Computed values

| compound | space group | system | theory | volume per atom [A^3/atom] | experiment |
|---|---|---|---|---|---|
| hexagonal LiBeSb | #186 | - | r2SCAN | 17 | volume = 16.78 Å³/atom (diffraction) |
| tetragonal CsTl₂NbTe₄ | #121 | - | PBEsol | 38 | - |
| RuPtGa2 | P4/mmm | - | PET-MAD-S 1.6 (machine-learned potential) | 14 | - |
| orthorhombic ZnCd₃Se₂Te₂ | #38 | - | PBEsol | 29 | - |
| cubic Na₄Br₃Cl | #221 | - | PBEsol | 25 | - |
| trigonal TlPbGaH₆ | #156 | - | LDA | 12 | - |
| tetragonal ZrZnSn₂ | #123 | at p = 1.5 GPa | r2SCAN | 21 | - |
| CsRbLi4BiSb | Pmm2 | at 2 GPa | vdW-DF2 | 30 | - |
| orthorhombic AgGaSSe | #24 | - | HISS | 23 | - |
| orthorhombic Ta₃NbC₂N₂ | #25 | - | PBEsol | 11 | - |
| L12 ZrAl₃ | - | at p = 12 GPa | vdW-DF3-opt1 | 15 | ZrAl3 (I4/mmm) at ambient pressure: volume = 17.34 Å³/atom (diffraction) |
| cubic MgZnAl | #216 | - | r2SCAN | 19 | - |
| Na2BaSrP2 | P-4m2 | - | N12 | 30 | - |
| PtNb2S4Se2 | C2/m | - | vdW-DF-C09 | 19 | - |
| monoclinic LaYPd₂ | #6 | - | optPBE-vdW | 24 | - |
| Hf2Se3Te | Cm | at 8 GPa | r²SCAN+D3(BJ) | 23 | - |
| orthorhombic NbAl | #65 | - | LDA | 16 | - |
| alpha-Ti | - | uniaxially strained by -0.8% along [11̄00] | MEAM (force field) | 18 | unstrained Ti (P63/mmc): volume = 17.66 Å³/atom (diffraction) |
| orthorhombic Sb₂O₅ | #43 | -2% biaxial strain parallel to (001) | PET-OMAD-S (machine-learned potential) | 14 | unstrained Sb2O5 (C2/c): volume = 11.37 Å³/atom (diffraction) |
| tetragonal LuZr₂NbO₈ | #82 | - | HSE06 | 11 | - |
| tetragonal AuPt₂Zn | #119 | -2% biaxial strain parallel to (001) | PBEsol | 15 | - |
| orthorhombic SrPdAl₃ | #42 | - | HSE03 | 21 | - |
| monoclinic CdInGaSe₂Te₂ | #5 | at p = 4 GPa | LDA | 26 | - |
| monoclinic Ta₂RhAu₃ | #6 | - | r2SCAN | 17 | - |